Compound	Space group	Case	Theory	Remark	Result	experimental value
InGaTeS	Cm	Cm order with 50% unlike pairs	PET-OMat-S (machine-learned potential)	doubtful: it includes the strain energy of another functional's geometry	formation energy per atom -0.37 eV/atom	-
wurtzite zinc polonide	-	+1% biaxial strain in the (0001) plane	PET-MAD-S 1.6 (machine-learned potential)	-	atomic volume 32.1 A^3/atom	unstrained ZnPo (F-43m): volume 31.39 Å³/atom (diffraction)
ZrFe<sub>2</sub>Sn	Fm-3m	-	r²SCAN	doubtful: a missing or small moment may come from starting with too little spin, or none	formation energy per atom -0.04 eV/atom	-
FeCo7	Pmmm	-	r²SCAN	-	lattice constant a 2.486 Å; cell length b 4.972 Å; lattice parameter c 7.077 Å; density ρ 8.891 g/cc; average nearest-neighbor distance 2.469 Å	-